First-principles data

AuGe₂Ni₂Rh in P4mm, No. 99 was studied in PBEsol, where its cell volume per atom equals 13.5 Å³ per atom.
Within r2SCAN+D4, BeCd₂MgTe₄ in Pm, No. 6 is found to have a cell volume per atom of 31.1 Å³ per atom.
Within r²SCAN, AgInSe₃Zr in P2₁/m, No. 11 is found to have a cell volume per atom of 25.6 Å³ per atom.
Within PET-OMAD-S (machine-learned potential), In₃NbS₄ in I4̄3m, No. 217 is found to have a cell volume per atom of 25.8 Å³ per atom.
Within PET-MAD-S 1.6+D3(BJ) (machine-learned potential), IrKS₂ in R3̄m, No. 166 is found to have a cell volume per atom of 19.7 Å³ per atom.
Zr3V3Au2 in R32 was studied in r²SCAN, where its cell volume per atom equals 17.6 Å³ per atom.
Cu2HfAs2 in P-3m1 was studied in MACE-MPA-0 (machine-learned potential), where its cell volume per atom equals 17.2 Å³ per atom.
AuCa₂N in R3m, No. 160 was studied in HSE06, where its cell volume per atom equals 20.5 Å³ per atom. When AuCa2N (Cmcm) is measured, the volume is 19.89 Å³/atom (diffraction).
Within PET-MAD-S 1.6 (machine-learned potential), Pb₃S₂Se₂Sn in Cmmm, No. 65 is found to have a cell volume per atom of 27.7 Å³ per atom.
Within HSE06, F₆KRh in R3̄, No. 148 (at 10 GPa) is found to have a cell volume per atom of 11.8 Å³ per atom.
Within LDA, Co₂Ge₂Zr in I4/mmm, No. 139 (-0.8% biaxial strain in the (110) plane) is found to have a cell volume per atom of 13.6 Å³ per atom.
silicon carbide in P3m1, No. 156 was studied in PET-OMAD-S (machine-learned potential), where its cell volume per atom equals 10.3 Å³ per atom. In experiments on SiC (24-layer polytype, R3m), the volume is 10.37 Å³/atom (diffraction).